At the r2SCAN-L level, Ti6PdSb (space group Pm-3) shows a volume of 17 Å³ per atom. According to DFT (PBEsol), C$_{6}$Ge$_{6}$Si$_{3}$Sn (space group #6) has a volume of 14 Å³ per atom. At the DFT (r2SCAN) level, Ag$_{2}$GaInSe$_{2}$Te$_{2}$ (space group #5) shows a volume of 29 Å³ per atom. According to DFT (PBEsol), CuFeS$_{2}$ (space group #122) (remark: not the ground state; doubtful) has a volume of 16 Å³ per atom. Experiment gives CuFeS2 (I-42d) a volume of 18.22 Å³/atom (diffraction). At the DFT (PBEsol) level, NbPt$_{3}$Ti$_{2}$ (space group #74) shows a volume of 15 Å³ per atom. According to DFT (PBEsol), B$_{4}$NbTa$_{2}$ (space group #1) has a volume of 10 Å³ per atom. At the DFT (PBEsol) level, AgAuIn$_{2}$Nb$_{2}$ (space group #38) shows a volume of 18 Å³ per atom. According to DFT (PBEsol), As$_{2}$Fe$_{2}$PSb (space group #12) has a volume of 15 Å³ per atom.